{"compound": "Co9Cu5", "space_group": "P3m1", "method": "PET-OMat-S (machine-learned potential)", "lowest optical phonon at the zone centre (negative if imaginary) [cm⁻¹]": 27.01}
{"compound": "MoN", "space_group": "P6_3/mmc", "method": "LAK", "remark": "doubtful: the average over energy may be far from the value at the Fermi level itself, and can even change the other way", "density of states within about 0.2 eV of the Fermi level [states/eV per atom]": 0.355}
{"compound": "Ga2SeS", "space_group": "P6_3mc", "system": "+1.5% (0001) biaxial strain", "method": "MACE-MPA-0+D3(BJ) (machine-learned potential)", "energy relative to the unstrained cell [meV/atom]": 4.040, "mean in-plane stress, positive in tension [GPa]": 1.737}
{"compound": "In2GaAl3N6", "space_group": "Cm", "system": "+4.5% shear deformation between [100] and [010]", "method": "LAK", "mean electron effective mass [electron masses]": 0.24}
{"compound": "fcc Pd", "method": "rev-vdW-DF2", "density of states within about 0.2 eV of the Fermi level [states/eV per atom]": 2.273, "mean Fermi velocity [10⁵ m/s]": 2.879, "shear modulus (Hill average) [GPa]": 49.38, "Young's modulus (Hill average) [GPa]": 135.9, "elastic constant C11 [GPa]": 219.3, "elastic constant C12 [GPa]": 164.0, "experiment": "shear modulus = 46.1 GPa (fcc), Young's modulus = 115 GPa (fcc, 293 K, static), C11 = 234.1 GPa (fcc, 0 K), C12 = 171 GPa (fcc, single crystal)"}
{"compound": "HfZrSe4", "space_group": "Cmmm", "method": "PBEsol", "volume [Å³ per atom]": 25.6}
{"compound": "Hf2ZrS6", "space_group": "C2/m", "system": "-1.5% biaxial strain in the (001) plane", "method": "PBE+D3(BJ)", "volume [Å³ per atom]": 21.2}
{"compound": "cubic SrTiO3", "system": "+2% equibiaxial strain in (001), other strain components zero", "method": "PET-OMAD-S (machine-learned potential)", "energy relative to the unstrained cell [meV/atom]": 11.73, "mean in-plane stress, positive in tension [GPa]": 7.612}
{"compound": "rutile ZnF2", "space_group": "P4_2/mnm", "method": "PBEsol", "density [g/cm³]": 4.928, "mean distance to the nearest neighbour [Å]": 2.028, "lattice constant a [Å]": 4.719, "lattice constant c [Å]": 3.129, "mean distance from the Zn site to its 6 nearest neighbours [Å]": 2.036, "experiment": "density = 4.9 g/cm³ (tetragonal), a = 4.703, c = 3.134 Å (rutile)"}
{"compound": "Ge3Sb2S3Te3", "space_group": "Cm", "system": "+1.5% (100) biaxial strain", "method": "LDA", "theoretical band gap [eV]": 0.32}
{"compound": "Ta2Nb2AsP3", "space_group": "C2", "system": "-2% [100] uniaxial strain", "method": "r2SCAN", "energy relative to the unstrained cell [meV/atom]": 8.154, "uniaxial stress, positive in tension [GPa]": -8.054}
{"compound": "Nb5O12", "space_group": "C2", "method": "CHGNet 0.3.0 (machine-learned potential)", "remark": "doubtful: it relaxed to a cell whose proportions differ from the given one's by over 8%", "volume [Å³ per atom]": 16.7}
{"compound": "In2SbI", "space_group": "P6_3mc", "method": "PBE+D3(BJ)", "remark": "without LO-TO splitting", "highest zone-center phonon frequency [cm⁻¹]": 181}
{"compound": "10H-SiC", "space_group": "P3m1", "system": "+2.4% [1-100] uniaxial strain", "method": "r2SCAN", "hole mass (harmonic mean over directions) [m_e]": 0.633, "energy relative to the unstrained cell [meV/atom]": 8.986, "uniaxial stress, positive in tension [GPa]": 11.62, "experiment": "unstrained SiC (4H, P63mc): hole mass = 1 m_e (300 K)"}
{"compound": "SnGe", "space_group": "F-43m", "system": "at 3 GPa", "method": "GFN1-xTB (tight binding)", "remark": "without LO-TO splitting", "highest zone-center phonon frequency [cm⁻¹]": 245}
{"compound": "B1 YN", "method": "PBEsol", "volume [Å³ per atom]": 14.3, "experiment": "volume = 14.50 Å³/atom (diffraction)"}
{"compound": "CuAu2AgSn4", "space_group": "P2/m", "method": "PBE", "theoretical band gap [eV]": 0.00}
{"compound": "GeSc2Te4", "system": "2D sheet", "method": "PBEsol", "remark": "doubtful", "work function [eV]": 5.06}
{"compound": "HfSSe", "space_group": "P2_1/m", "system": "+0.8% [001] uniaxial strain", "method": "LDA", "volume [Å³ per atom]": 22.2}
{"compound": "Fe2Co5Ni3", "space_group": "P3m1", "method": "SevenNet-0 (machine-learned potential)", "bulk modulus [GPa]": 173}
{"compound": "FeMnPdNi", "space_group": "Pmmm", "method": "MACE-MPA-0 (machine-learned potential)", "remark": "without LO-TO splitting", "highest zone-center phonon frequency [cm⁻¹]": 248}
{"compound": "In4As3P", "space_group": "P-43m", "system": "+2.4% biaxial strain in the (001) plane", "method": "PET-OMat-S (machine-learned potential)", "remark": "without LO-TO splitting", "highest zone-center phonon frequency [cm⁻¹]": 269}
{"compound": "half-Heusler ScNiSb", "space_group": "F-43m", "method": "r2SCAN", "formation energy [eV per atom]": -0.99}
{"compound": "ZrCoBi", "space_group": "F-43m", "system": "+1.5% biaxial strain in the (110) plane", "method": "PBE", "remark": "doubtful", "hole mass (harmonic mean over directions) [m_e]": 0.425}